Q: What does GGA-PBEsol give for rubidium palladium sulfide (Rb2Pd3S4) (Fddd)?
A: The average volume per atom is 24.1 A^3/atom.

Task: estimate the revPBE result for nickelskutterudite (NiAs3).
Answer: formation energy per atom -0.18 eV atom⁻¹

Task: estimate the SevenNet-l3i5 (machine-learned potential) result for chalcopyrite copper aluminum diselenide.
Answer: formation energy per atom -0.64 eV atom⁻¹

Q: What does GGA-PBEsol give for the Ti-Co-Ni-Cu compound Ti4CoNiCu2 (P4mm)?
A: The DOS near EF (about ±0.2 eV) is 0.922 states/eV per atom, the spin polarization P close to the Fermi level is -17.93 % and the max. atomic spin moment ms is 0.961 μB.

Q: What does GGA-PBEsol give for a sheet of CeTe3 (remark: doubtful)?
A: The workfunction is 4.64 eV.

Task: estimate the PBE0@PBE result for Ge2SiN4 (R3m) ((0001) biaxial strain, ε = +0.75%).
Answer: theoretical band gap 3.74 eV

Task: estimate the PET-OMat-S+D3(BJ) (machine-learned potential) result for Sc4GaAl2N7 (R3m).
Answer: Voigt–Reuss–Hill shear modulus 133.4 GPa, Young's modulus (Voigt–Reuss–Hill average) 332.8 GPa, elastic stiffness constant C11 431.6 GPa, elastic stiffness constant C12 130.8 GPa, elastic stiffness constant C13 100.3 GPa and elastic stiffness constant C33 447.9 GPa

Q: What does GGA-PBEsol give for Al5NAs4 (R3m)?
A: The theoretical density is 3.680 g/cc, the mean distance to the closest neighbouring atom is 2.285 Å, the a-axis length is 3.849 Å, the unit-cell parameter c is 47.33 Å and the ⟨d⟩ from the N site to its 4 NNs is 2.171 Å.

Q: What does GGA-PBE give for TlBiS2 (thallium bismuth sulfide) (R-3m)?
A: The average volume per atom is 27.7 A^3/atom.
When TlBiS2 (R-3m) is measured, the volume is 26.59 Å³/atom (295 K, diffraction).

Q: What does r²SCAN give for tungsten niobium silicide (WNbSi4) (Cmme)?
A: The theoretical density is 7.698 g/cc, the mean distance to the closest neighbouring atom is 2.635 Å, the a-axis length is 4.590 Å, the lattice parameter b is 7.983 Å, the unit-cell parameter c is 9.162 Å and the ⟨d⟩ from the Nb site to its 10 NNs is 2.657 Å.

Q: What does rigid-ion Morse (force field) give for magnesium zinc oxide (MgZn2O3) (P3m1) (at 6 GPa)?
A: The average volume per atom is 11.4 A^3/atom.

Task: estimate the PBEsol0 result for In3AlSb2As2 (C2).
Answer: theoretical band gap 1.14 eV

Q: What does PBE0 give for Ba4Nb2O9 (P63/m)?
A: The theoretical band gap is 5.95 eV.

Q: What does PET-MAD-S 1.6 (machine-learned potential) give for Ge3Hf3N8 (Imm2)?
A: The lowest zone-centre optic mode frequency (negative when imaginary) is 75.04 1/cm.

Q: What does PET-MAD-S 1.6 (machine-learned potential) give for magnesium copper hafnium telluride (MgCu2HfTe4) (I-4) (remark: without LO-TO splitting)?
A: The top zone-centre optical mode is 241 1/cm.

Task: estimate the DFT-LDA result for CdSc2SnO6 (P-6m2).
Answer: formation energy per atom -2.51 eV atom⁻¹

Q: What does r²SCAN give for GaVSe4 (Cmmm)?
A: The total magnetic moment per atom is 0.07 μ_B/atom.

Task: estimate the GGA-PBE result for an isolated sheet of calcium zinc chloride (Ca2ZnCl6).
Answer: mean distance to the closest neighbouring atom 2.602 Å, separation of the outermost nuclei along the surface normal 2.946 Å, a-axis length 3.949 Å, lattice parameter b 20.44 Å and ⟨d⟩ from the Ca site to its 6 NNs 2.746 Å

Q: What does HSE give for TiSiO4 (titanium orthosilicate) (Pmma) ((001) biaxial strain, ε = +2.25%)?
A: The theoretical smallest valence-to-conduction band gap at the same k-point is 4.866 eV.

Task: estimate the DFT-LDA result for B1 yttrium nitride ((001) biaxial strain, ε = -0.8%).
Answer: elastic strain energy 2.349 meV per atom and average in-plane stress (tensile positive) -3.467 GPa

Task: estimate the PBE+U result for Fe3SiO5 (Pmn2_1).
Answer: formation energy per atom -2.09 eV atom⁻¹

Q: What does PET-MAD-S 1.6+D3(BJ) (machine-learned potential) give for wurtzite beryllium telluride (P6_3mc)?
A: The Voigt–Reuss–Hill shear modulus is 37.16 GPa, the Young's modulus (Voigt–Reuss–Hill average) is 91.55 GPa, the elastic stiffness constant C11 is 111.8 GPa, the elastic stiffness constant C12 is 35.02 GPa, the elastic stiffness constant C13 is 22.31 GPa and the elastic stiffness constant C33 is 128.8 GPa.

Task: estimate the GGA-PBEsol result for iridium platinum nickel silicide (IrPtNi6Si8) (Pm).
Answer: shortest Pt–neighbor distance in the first coordination shell 2.362 Å and maximum distance from Pt to its first-shell neighbors 2.770 Å

Task: estimate the GFN1-xTB (tight binding) result for GeSi2 (C2/m) (+3.6% uniaxial strain along [100], other dimensions held) (remark: without LO-TO splitting).
Answer: top zone-centre optical mode 409 1/cm

Task: estimate the GGA-PBE result for potassium cobalt oxide (KCoO2) (I-4) ((001) biaxial strain, ε = +1.5%).
Answer: total magnetic moment per atom 0.00 μ_B/atom

Q: What does optB86b-vdW give for GaIn2N2As (P3m1)?
A: The formation energy per atom is -0.07 eV atom⁻¹.

Task: estimate the PET-OMat-S (machine-learned potential) result for 3R-silver aluminate.
Answer: average volume per atom 11.4 A^3/atom
Measurements on AgAlO2 (P63/mmc) find a volume of 11.09 Å³/atom (diffraction).

Task: estimate the vdW-DF-cx result for In (Im-3m) (remark: doubtful).
Answer: ⟨vF⟩ 14.23 10⁵ m/s

Task: estimate the r²SCAN result for GaBSb2 (R3m) (at 3 GPa).
Answer: average volume per atom 22.5 A^3/atom

Task: estimate the PBE+D3 result for K2SeO (P6_3mc) (+1.6% uniaxial deformation along [0001], cell otherwise fixed).
Answer: theoretical smallest valence-to-conduction band gap at the same k-point 0.943 eV

Q: What does r²SCAN give for indium gallium oxide (InGaO3) (R3c) (ε_biax = +1.6% in the (11-20) plane, all other strains zero)?
A: The elastic strain energy is 6.480 meV per atom and the average in-plane stress (tensile positive) is 6.013 GPa.

Task: estimate the GGA-PBE result for europium calcium manganese phosphide (EuCaMn4P4) (P2/m) ((001) biaxial strain, ε = +0.8%).
Answer: average volume per atom 17.2 A^3/atom